Simulation summary

PET-OMAD-S (machine-learned potential) run on orthorhombic SnTa5 in Cmmm finished: compression modulus = 179 GPa
HSE06+D3 run on monoclinic InScS3 in P21/m, +1.5% [010] uniaxial strain, lateral dimensions fixed finished: theoretical energy gap = 2.84 eV
r2SCAN+D3(BJ) run on trigonal Bi3YSe4F4 in P3m1 finished: volumetric mass density = 7.144 g cm⁻³, average nearest-neighbor distance ⟨dNN⟩ = 2.450 angstrom, unit cell dimension a = 8.132 angstrom, unit cell dimension c = 4.496 angstrom, mean separation ⟨d⟩ between bismuth and its 3 closest neighbors = 2.551 angstrom, mean separation ⟨d⟩ between yttrium and its 3 closest neighbors = 2.142 angstrom
r2SCAN+D3(BJ) run on rhombohedral KFrCl2 in R-3m finished: theoretical energy gap = 5.16 eV
r2SCAN+D3(BJ) run on 1T-TiS2 in P-3m1, +1.12% shear deformation between [11-20] and [1-100] (remark: doubtful: the gap is so narrow that the bands may be crossed or inverted) finished: theoretical smallest direct gap = 0.543 eV
r2SCAN run on BaSrCo2Ga2Sn4 in Amm2, on the lattice of BaSrPt2Ga2Sn4 finished: electronic density of states near the Fermi level (within about 0.2 eV) = 0.640 states/eV per atom
SOGGA run on orthorhombic PtRb2Se2 in Immm, under biaxial strain of +3.6% in the (100) plane, other dimensions fixed (remark: without LO-TO splitting) finished: maximum zone-center phonon frequency (no LO-TO splitting) = 218 1/cm
rVV10 run on orthorhombic CS2 in Cmce, pressurized to 6 GPa (remark: without LO-TO splitting) finished: maximum zone-center phonon frequency (no LO-TO splitting) = 1512 1/cm [measured: CS2 (Cmce) at ambient pressure: highest zone-centre phonon 1530 cm⁻¹ (ATR infrared)]
PBEsol run on monoclinic CuSr2I6 in C2/m (remark: doubtful: it includes the strain energy of another functional's geometry) finished: E_form = -1.31 eV atom⁻¹
r2SCAN run on IrPt5 in C2/m finished: atomic volume = 15.1 Å³ per atom
r2SCAN+D3(BJ) run on Mg5C in R-3m finished: softest optical mode frequency at q = 0 (negative if unstable) = 77.19 1/cm
r2SCAN run on rhombohedral ZnMgSSe in R3m, pressurized to 1 GPa finished: theoretical smallest direct gap = 2.256 eV
PBEsol run on tetragonal Ga3InP2As2 in P-4m2 finished: GH = 41.06 GPa, E_Hill = 103.5 GPa, C11 = 135.1 GPa, C12 = 27.41 GPa, C13 = 53.00 GPa
RS-DDH run on rhombohedral CuSCO3F3 in R-3 finished: theoretical energy gap = 6.16 eV
r2SCAN run on orthorhombic Si5C3Ge2 in Imm2 (remark: doubtful: it relaxed to a cell whose proportions differ from the given one's by over 8%) finished: E_form = 0.11 eV atom⁻¹
HISS run on rhombohedral CrGeF6 in R-3 finished: conduction-band effective mass = 0.60 mₑ
PBEsol+DMFT run on tetragonal NiFe5 in P4/mmm, [001] axis strained uniaxially by +1.5% (remark: not the ground state) finished: maximum long-time d-shell magnetic moment in the paramagnetic phase = 1.944 Bohr magnetons, maximum instantaneous local moment of a d shell = 2.454 Bohr magnetons
PET-OMAD-S+D3(BJ) (machine-learned potential) run on HgZn2Se3 in Imm2 finished: compression modulus = 63 GPa
EAM (force field) run on Ti3WPd2 in Cmmm, at 1.5 GPa (remark: doubtful: it relaxed to a cell whose proportions differ from the given one's by over 8%) finished: atomic volume = 16.7 Å³ per atom
rMGGAC run on rhombohedral V4SiGe3 in R3 (remark: doubtful: the run may have ended in a false, metastable or unconverged electronic or spin state) finished: electronic density of states near the Fermi level (within about 0.4 eV) = 0.547 states/eV per atom
r2SCAN run on rhombohedral YFrSe2 in R-3m, [11-20] axis strained uniaxially by -1.6% finished: softest optical mode frequency at q = 0 (negative if unstable) = 47.10 1/cm
BEEF-vdW run on hexagonal Al2Ti in P63/mmc, in the ScAl2 lattice (remark: doubtful: the average over energy may be far from the value at the Fermi level itself, and can even change the other way) finished: electronic density of states near the Fermi level (within about 0.4 eV) = 0.603 states/eV per atom
PET-OMat-S (machine-learned potential) run on triclinic Zn3MgGe4As8 in P1 finished: softest optical mode frequency at q = 0 (negative if unstable) = 50.88 1/cm
MACE-MPA-0 (machine-learned potential) run on cubic In4AuNi3 in Im-3m finished: GH = 18.76 GPa, E_Hill = 53.11 GPa, C11 = 113.6 GPa, C12 = 100.1 GPa, C44 = 36.19 GPa, VRH Poisson's ratio = 0.415